At the SOGGA level, AlB2-type chromium diboride [P6/mmm] shows a lowest optical phonon at the zone centre (negative if imaginary) of 444.8 cm⁻¹. According to DFT (LDA), RbLi2AsBr6 [R-3] has a formation energy of -1.4 eV/atom. According to HISS+SOC, WCu4Al [Cmmm] has a calculated band gap of 0.0 eV. According to hybrid DFT (HSE06), YNiGe2 [R-3m] has a formation energy of -0.7 eV/atom. According to N12, Ta3W5 [Pmm2] has a formation energy of 0.1 eV/atom. At the DFT (r2SCAN) level, AgHg2AlS4 [I-42m] shows a volume of 24 Å³/atom. According to DFT-PBEsol, MgNbRh2 [P4/mmm] has a formation energy of -0.5 eV/atom. At the DFT-PBEsol level, ordered Ga0.75Al0.25P0.75Sb0.25 [R3m] shows a transverse speed of sound in a polycrystal of 3.216 km/s and an elastic Debye temperature of 378.7 K. At the PET-OMat-S (machine-learned potential) level, beta1-Cu3Al [Fm-3m] (+1.5% uniaxial strain along [111]) shows an energy relative to the unstrained cell of 2.000 meV/atom and a uniaxial stress, positive in tension of 3.398 GPa. According to DFT (LDA), RbLiS [P4/nmm] has a mean electron effective mass of 0.31 m_e. At the DFT (r2SCAN) level, CsAgPbF6 [P312] shows a mean electron effective mass of 1.03 m_e. According to rVV10, AsSeCl [P2_1/m] has a mean electron effective mass of 0.28 m_e. According to r²SCAN+D3(BJ), TaO2At [Cmcm] has a calculated smallest direct gap of 0.823 eV. At the PBEsol+DMFT level, TiPtZn [Cmcm] (lattice fixed to that of HfPtZn) shows a largest lasting moment of a d shell in the paramagnet of 0.205 μB, a largest instantaneous moment of a d shell of 1.635 μB and a mass enhancement of the quasiparticles of 1.195. According to DFT-PBEsol, HfTi2CN [Imm2] has a calculated band gap of 0.0 eV. According to hybrid DFT (HSE06), Ba2ScSbO6 [Fm-3m] ((001)-plane biaxial strain: +1.5%) has a calculated smallest direct gap of 5.173 eV. Measurements on unstrained Ba2ScSbO6 (Fm-3m) find a band gap of 4.2 eV (powder, diffuse reflectance). According to DFT-PBEsol, Sr2Al3Ge [R-3m] (remark: without LO-TO splitting) has a highest zone-center phonon frequency of 306 cm-1. According to DFT (r2SCAN), Al3P2As [P3m1] (+1.5% biaxial strain in the (0001) plane) has a calculated band gap of 1.8 eV. At the hybrid DFT (HSE06) level, Ga3B2As5 [I-4m2] (remark: doubtful: it includes the strain energy of another functional's geometry) shows a formation energy of -0.2 eV/atom. At the rMS-RPBEl level, ordered Mg0.5Zn0.5S [Pmc2_1] shows a calculated band gap of 3.1 eV. At the hybrid DFT (HSE06) level, Zr2VSe3Te3 [P3m1] shows a net magnetic moment of 0.2 μB/atom. According to DFT (r2SCAN), SrLiBi [P-6m2] has a mean electron effective mass of 0.58 m_e. At the SOGGA level, Ca2Sn3 [Immm] shows a density of states within about 0.2 eV of the Fermi level of 0.536 states/eV per atom. According to DFT (r2SCAN), SnSi3Ge6 [Cm] (+3.38% shear strain between [010] and [100]) (remark: without LO-TO splitting) has a highest zone-center phonon frequency of 399 cm-1. According to DFT (LDA), cobalt distannide [I4/mcm] has a density of states within about 0.4 eV of the Fermi level of 0.527 states/eV per atom. At the DFT-PBEsol level, NiCu3 [C2/m] shows a density of states within about 0.4 eV of the Fermi level of 0.591 states/eV per atom and a largest spin moment on one atom of 0.000 μB. At the hybrid DFT (HSE06) level, lithium arsenide [Fm-3m] shows a calculated band gap of 1.8 eV. At the PET-OMat-S+D3(BJ) (machine-learned potential) level, BiSeBr [P21/m] shows a highest zone-centre vibration of the computed cell of 180.3 cm⁻¹. At the DFT (r2SCAN) level, ordered AgAlTe0.5Se1.5 [Pm] shows a density of 4.951 g/cm³, a mean distance to the nearest neighbour of 2.434 Å, a lattice constant a of 6.015 Å, a lattice constant b of 4.191 Å, a lattice constant c of 8.438 Å and a β of the conventional cell of 90.80 °. According to HISS, ordered Sc0.5In0.25Ga0.25N [C2/m] has a calculated smallest direct gap of 3.628 eV. At the HSE12s level, Ni2CuIn [P4/mmm] shows a density of states within about 0.2 eV of the Fermi level of 0.222 states/eV per atom, a shear modulus (Hill average) of 58.00 GPa, a Young's modulus (Hill average) of 153.0 GPa, an elastic constant C11 of 201.4 GPa, an elastic constant C12 of 87.44 GPa and an elastic constant C13 of 129.7 GPa. According to DFT (r2SCAN), ordered Cd0.75Hg0.25S0.75Te0.25 [Pmm2] has a formation energy of -0.6 eV/atom.